Calculations on NaHSe (P2_1/m) with DFT (r2SCAN) (remark: without LO-TO splitting) yield a highest-frequency Γ mode without LO–TO splitting of 2338 cm^-1.

With PET-MAD-S 1.6 (machine-learned potential), we obtain for Y2TeS (P63/mmc) (remark: without LO-TO splitting) a highest-frequency Γ mode without LO–TO splitting of 302 cm^-1.

With DFT (r2SCAN), we obtain for VRu2Zn (P4/mmm) (uniaxial ε_[110] = -1.5%, ε_⊥ = 0) (remark: without LO-TO splitting) a highest-frequency Γ mode without LO–TO splitting of 278 cm^-1.

Calculations on VW (Fd-3m) (+1.5% equibiaxial strain in (111)) with DFT-PBEsol (remark: without LO-TO splitting) yield a highest-frequency Γ mode without LO–TO splitting of 288 cm^-1.

Calculations on ordered Ba0.5Sr0.5La2MgO5 (I422) with SevenNet-l3i5+D3(BJ) (machine-learned potential) (remark: without LO-TO splitting) yield a highest-frequency Γ mode without LO–TO splitting of 635 cm^-1.

Calculations on Cs2Li4Br5Cl (I-42m) (1.5 GPa) with DFT (r2SCAN) (remark: without LO-TO splitting) yield a highest-frequency Γ mode without LO–TO splitting of 409 cm^-1.

Calculations on TiSi3C4 (Amm2) with DFT-PBEsol (remark: without LO-TO splitting) yield a highest-frequency Γ mode without LO–TO splitting of 806 cm^-1.

With MACE-MPA-0 (machine-learned potential), we obtain for ordered In0.375Ga0.625P0.25As0.75 (R3m) (2 GPa) (remark: without LO-TO splitting) a highest-frequency Γ mode without LO–TO splitting of 353 cm^-1.

With DFT (r2SCAN), we obtain for CuAg3Si2Se6 (P1) (1.5 GPa) (remark: without LO-TO splitting) a highest-frequency Γ mode without LO–TO splitting of 463 cm^-1.

With DFT (r2SCAN), we obtain for CsKAuAs (Ama2) (remark: without LO-TO splitting) a highest-frequency Γ mode without LO–TO splitting of 205 cm^-1.

Calculations on Co2CuAl (I4/mmm) with DFT-PBEsol (remark: without LO-TO splitting) yield a highest-frequency Γ mode without LO–TO splitting of 344 cm^-1.

Calculations on NiAlGe (F-43m) (8 GPa) with PET-OMAD-S (machine-learned potential) (remark: without LO-TO splitting) yield a highest-frequency Γ mode without LO–TO splitting of 328 cm^-1.

Calculations on wurtzite AlAs (P6_3mc) (1 GPa) with DFT (r2SCAN) (remark: without LO-TO splitting) yield a highest-frequency Γ mode without LO–TO splitting of 371 cm^-1. When AlAs (zinc blende, F-43m) at ambient pressure is measured, the highest zone-centre phonon is 363 cm⁻¹ (Raman).

Calculations on zinc-blende InN (+1.6% equibiaxial strain in (001)) with vdW-DF2 (remark: without LO-TO splitting) yield a highest-frequency Γ mode without LO–TO splitting of 402 cm^-1. Experimentally, InN (F-43m) has a highest zone-centre phonon of 457 cm⁻¹ (film, Raman scattering).

With rVV10, we obtain for PtS2Cl2 (C2/m) (+2.4% uniaxial deformation along [010]) (remark: without LO-TO splitting) a highest-frequency Γ mode without LO–TO splitting of 418 cm^-1.

With DFT (r2SCAN), we obtain for Y2SSe2 (Immm) (remark: without LO-TO splitting) a highest-frequency Γ mode without LO–TO splitting of 266 cm^-1.

Calculations on In2Al2NP3 (Amm2) (same cell size and shape as In2Al2NAs3) with DFT-PBEsol (remark: without LO-TO splitting) yield a highest-frequency Γ mode without LO–TO splitting of 531 cm^-1.

With SevenNet-0 (machine-learned potential), we obtain for Ga7AlN5As3 (P3m1) (remark: without LO-TO splitting) a highest-frequency Γ mode without LO–TO splitting of 469 cm^-1.

Calculations on rhombohedral LaAlO3 (-4.5% equibiaxial strain in (0001)) with r2SCAN+D3(BJ)-ATM (remark: without LO-TO splitting) yield a highest-frequency Γ mode without LO–TO splitting of 789 cm^-1.

With DFT (r2SCAN), we obtain for AgBiF4 (I4_1/amd) (+0.8% equibiaxial strain in (001)) (remark: without LO-TO splitting) a highest-frequency Γ mode without LO–TO splitting of 417 cm^-1.

With HSE06+D3, we obtain for AgHS (Aem2) (+0.75% equibiaxial strain in (100)) (remark: without LO-TO splitting) a highest-frequency Γ mode without LO–TO splitting of 2571 cm^-1.

Calculations on BaCa3Pd (Pm-3m) with AM05 (remark: without LO-TO splitting) yield a highest-frequency Γ mode without LO–TO splitting of 201 cm^-1.

Calculations on In3AlN3Sb (P3m1) with hybrid DFT (HSE06) (remark: without LO-TO splitting) yield a highest-frequency Γ mode without LO–TO splitting of 723 cm^-1.

With DFT-PBEsol, we obtain for Al4PN2Sb (Pm) (remark: without LO-TO splitting) a highest-frequency Γ mode without LO–TO splitting of 661 cm^-1.

Calculations on ordered CuIn0.5Ga0.5 (P4/mmm) (same cell size and shape as Ir2InGa) with hybrid DFT (HSE06) (remark: without LO-TO splitting) yield a highest-frequency Γ mode without LO–TO splitting of 169 cm^-1.

With hybrid DFT (HSE06), we obtain for ordered In0.5Al0.5P0.25Sb0.75 (P3m1) (same cell size and shape as In2Ga2PSb3) (remark: without LO-TO splitting) a highest-frequency Γ mode without LO–TO splitting of 416 cm^-1.

With EAM (force field), we obtain for Mo2Ag2Cu (I4mm) (remark: doubtful: it relaxed to a cell whose proportions differ from the given one's by over 8%; without LO-TO splitting) a highest-frequency Γ mode without LO–TO splitting of 204 cm^-1.

With DFT (r2SCAN), we obtain for Mo2TiSi3 (Amm2) (remark: without LO-TO splitting) a highest-frequency Γ mode without LO–TO splitting of 399 cm^-1.

With DFT-PBEsol, we obtain for MgOF (C2/m) (remark: without LO-TO splitting) a highest-frequency Γ mode without LO–TO splitting of 978 cm^-1.

Calculations on HfSn2S6 (P-31m) with HSE06+D3(BJ) (remark: without LO-TO splitting) yield a highest-frequency Γ mode without LO–TO splitting of 346 cm^-1.

Calculations on zinc-blende Si0.5Ge0.5 (+2.25% uniaxial deformation along [110]) with SevenNet-l3i5 (machine-learned potential) (remark: without LO-TO splitting) yield a highest-frequency Γ mode without LO–TO splitting of 337 cm^-1. Experimentally, Si0.5Ge0.5 (diamond-type random alloy, Fd-3m) has a highest zone-centre phonon of 490 cm⁻¹ (film, 300 K, Raman scattering).

Calculations on SrSiN2 (Cmce) with DFT-PBEsol (remark: without LO-TO splitting) yield a highest-frequency Γ mode without LO–TO splitting of 1075 cm^-1.